* BaMnO3 [R3m]: mBJ net magnetic moment 0.20 μB per atom
* Ba<sub>2</sub>TiVS<sub>6</sub> [P-3m1], +1.5% (11-20) biaxial strain: CHGNet 0.3.0 (machine-learned potential) volume 23.2 Å³ per atom
* NbVO<sub>4</sub> [Pmn2<sub>1</sub>], +2.25% uniaxial deformation along [010]: r²SCAN+rVV10 net magnetic moment 0.33 μB per atom
* Pb<sub>2</sub>TiCrO<sub>6</sub> [P4/mmm]: DFT (PBE) density of states within about 0.2 eV of the Fermi level 0.314 states/eV per atom, spin polarisation near the Fermi level 100 %, largest spin moment on one atom 1.899 μB
* NiFe [R-3m], [11-20] axis strained by +2%, remaining dimensions unchanged: DFT (PBE) calculated band gap 0.00 eV
* wurtzite indium(III) antimonide: DFT (PBE) shear modulus (Hill average) 18.71 GPa, Young's modulus (Hill average) 47.92 GPa, elastic constant C11 63.18 GPa, elastic constant C12 25.68 GPa, elastic constant C13 18.86 GPa, elastic constant C33 74.83 GPa [expt.: InSb (F-43m): shear modulus = 22.1 GPa (isotropic average of measured elastic constants); InSb (zincblende, F-43m): Young's modulus = 61.9 GPa (isotropic polycrystal average)]
* rock-salt barium telluride [Fm-3m]: r2SCAN meta-GGA (remark: without LO-TO splitting) highest zone-center phonon frequency 94 cm⁻¹
* NbW<sub>4</sub>MoC<sub>6</sub> [P-6m2]: DFT (PBE) density of states within about 0.4 eV of the Fermi level 0.266 states/eV per atom
* ordered MoS<sub>1.5</sub>Te<sub>0.5</sub> [Imm2], +0.75% (010) biaxial strain: PBE+D3(BJ) volume 19.3 Å³ per atom
* TaCo [P-6m2]: r2SCAN meta-GGA density of states within about 0.2 eV of the Fermi level 0.922 states/eV per atom, mean Fermi velocity 3.340 10⁵ m/s, spin polarisation near the Fermi level -26.84 %, largest spin moment on one atom 1.244 μB
* K<sub>2</sub>TaNbO<sub>6</sub> [R3m]: GW (G0W0 from PBE) calculated smallest direct gap 3.505 eV
* SnSSe, sheet: HSE06 hybrid DFT calculated band gap 1.66 eV
* InS, sheet, +2.4% uniaxial strain along a shortest lattice vector: r2SCAN meta-GGA mean electron effective mass 0.25 electron masses
* SnBiSbSe<sub>4</sub>, sheet: DFT (PBE) calculated band gap 0.52 eV
* Ga<sub>5</sub>P<sub>2</sub>As<sub>2</sub>Sb [R3m]: GFN1-xTB (tight binding) bulk modulus 61 GPa
* SnGeRhVTe<sub>6</sub>, sheet, strained +4.8% along both in-plane axes: HSE06 hybrid DFT (remark: doubtful) electron affinity 4.48 eV
* hcp elemental silver: r2SCAN meta-GGA density of states within about 0.2 eV of the Fermi level 0.267 states/eV per atom, shear modulus (Hill average) 30.32 GPa, Young's modulus (Hill average) 82.91 GPa, elastic constant C11 155.1 GPa, elastic constant C12 93.33 GPa, elastic constant C13 69.41 GPa [expt.: Ag (Fm-3m): Young's modulus = 83 GPa (polycrystal, annealed, commercial purity); Ag (fcc, Fm-3m): shear modulus = 30.3 GPa]
* ordered MgS<sub>0.5</sub>Se<sub>0.5</sub> [P-4m2], -1% (001) biaxial strain: DFT (PBE) volume 25.4 Å³ per atom
* Cd6Se5Te [R3], +3% uniaxial strain along [0001]: PBE0@PBE calculated band gap 1.98 eV
* D023 HfAl3 [I4/mmm]: PET-OMAD-S (machine-learned potential) volume 16.8 Å³ per atom
* HfSrSi₃O₉ [No. 188]: MACE-MPA-0 (machine-learned potential) (remark: without LO-TO splitting) highest zone-center phonon frequency 1058 cm⁻¹
* Sn<sub>2</sub>GeSeTe<sub>2</sub> [P3m1]: DFT (PBEsol) volume 27.8 Å³ per atom
* HgZn<sub>5</sub>S<sub>6</sub> [Pm], constrained to the HgZn<sub>5</sub>Se<sub>6</sub> lattice: DFT (PBEsol) calculated band gap 0.84 eV
* Zr4VCr2N7 [C2/m]: r2SCAN meta-GGA density of states within about 0.4 eV of the Fermi level 0.289 states/eV per atom, spin polarisation near the Fermi level 19.28 %, largest spin moment on one atom 2.514 μB
* CdBe<sub>2</sub>N<sub>2</sub> [P-3m1], constrained to the MgBe<sub>2</sub>N<sub>2</sub> lattice: WC calculated smallest direct gap 3.847 eV
* IrCuAl2 [P4/mmm]: PET-OMat-S (machine-learned potential) lowest optical phonon at the zone centre (negative if imaginary) 112.0 cm⁻¹
* Zn<sub>5</sub>S<sub>2</sub>Se<sub>2</sub>Te [R3m]: revPBE hole mass (harmonic mean over directions) 0.302 m_e
* C54 titanium disilicide, [010] axis strained by +2.25%, remaining dimensions unchanged: DFT (PBEsol) mean distance to the nearest neighbour 2.527 Å, shortest distance from Si to its first shell of neighbours 2.520 Å, longest distance from Si to its first shell of neighbours 2.814 Å
* ordered Ta<sub>1.5</sub>Nb<sub>0.5</sub>O<sub>5</sub> [Pm], +3% (100) biaxial strain: PET-OMAD-S (machine-learned potential) volume 14.3 Å³ per atom
* Zn2SnGeO6 [R3]: optB88-vdW volume 11.1 Å³ per atom
* TiRuO<sub>4</sub> [P-42<sub>1</sub>m], -0.5% uniaxial deformation along [001]: r2SCAN meta-GGA density of states within about 0.4 eV of the Fermi level 0.468 states/eV per atom
* cinnabar-type mercuric selenide [P3<sub>2</sub>21], -0.5% (0001) biaxial strain: PBE+D3(BJ) calculated band gap 0.58 eV [expt.: unstrained HgSe (F-43m): band gap = 0.0 eV (zero-gap material)]